Simulation summary

P-3m1 TiSe2(0001) on Fm-3m HfN(100) by r²SCAN+rVV10 => work of separation 1.96 J/m², shortest distance across 2.70 Å, contact potential 3.45 eV
Ga<sub>0.8125</sub>Al<sub>0.1875</sub>As/AlAs heterojunction grown on GaAs(001) by HSE06 + spin-orbit coupling => electron barrier from the first layer into the second -0.0410 eV, hole barrier from the first layer into the second 0.478 eV, calculated first layer's gap 1.53 eV, calculated second layer's gap 1.97 eV
Mn<sub>2</sub>VAl intermetallic (Fm-3m, cubic) by r²SCAN => largest atomic moment 3.29 μB, magnetisation 0.88 T, size of the spin polarisation at Fermi level 12 %; vs lab value: ordered moment 1.5 μB (L21, for Mn, 298 K, neutron powder diffraction), saturation moment per atom 0.455 μB (L2_1)
fcc Co(111)/hexagonal GaN(0001)A by r²SCAN+rVV10 => shortest distance across 1.79 Å, interface dipole -0.495 eV
tetragonal BaS<sub>3</sub>(100)/orthorhombic RuGa<sub>2</sub>(001) by r²SCAN+rVV10 => work of separation 1.57 J/m², shortest distance across 2.34 Å, interface dipole 0.738 eV
cubic Mg<sub>2</sub>Si(111)/cubic BaF<sub>2</sub>(111) by r²SCAN+rVV10 => work of separation 1.14 J/m², shortest distance across 1.99 Å, interface dipole 1.53 eV
B3 AlSb(110)/bixbyite Gd<sub>2</sub>O<sub>3</sub>(110) by r²SCAN+rVV10 => work of separation 0.793 J/m², shortest distance across 1.76 Å, interface dipole 2.33 eV
tetragonal zirconia-type HfO<sub>2</sub>(001)/Nb(110) interface by r²SCAN+rVV10 with HSE06 band edges => electron barrier 1.68 eV
NaCl-type KI(110)/rhombohedral Ga<sub>7</sub>Te<sub>10</sub>(01-12) heterostructure, fit 2 by r²SCAN+rVV10 with HSE06 band edges => valence offset (film less substrate) -1.26 eV, conduction offset (film less substrate) 1.96 eV
cubic NaBr(100)/rhombohedral GeTe(11-20) by r²SCAN+rVV10 => work of separation 0.275 J/m², shortest distance across 3.27 Å, interface dipole -0.135 eV
cubic ScS(100)/hexagonal Sr(0001), fit 2 by r²SCAN+rVV10 => work of separation 0.996 J/m², shortest distance across 2.94 Å, contact potential -0.000380 eV
ZnO(11−20)/Ni(001) interface by r²SCAN+rVV10 (remark: this method failed a lab check: a work of adhesion's change between two substrates) => work of separation 2.05 J/m², work of adhesion (at most twice the metal's surface energy) 2.05 J/m², contact angle 107 degrees
Co2Si-type Ni<sub>2</sub>Ge(100)/orthorhombic ZrPtGe(001) by r²SCAN+rVV10 => work of separation 3.21 J/m², shortest distance across 2.37 Å, contact potential 0.333 eV
monolayer WSSe (S side down) on TiN(100) by r²SCAN+rVV10 => unrelaxed work of separation 0.658 J/m², spacing 2.97 Å, work function of the contact 2.86 eV, change of vacuum level on adding the sheet 0.645 eV
VCo3 (Pm-3m) by r²SCAN => volume 10.8 Å³ per atom; vs lab value: VCo3 (P6/mmm): volume 11.21 Å³/atom (diffraction)
chromium boride Cr<sub>5</sub>B<sub>6</sub> (Cmmm, orthorhombic) by GGA-PBEsol => formation energy -0.54 eV per atom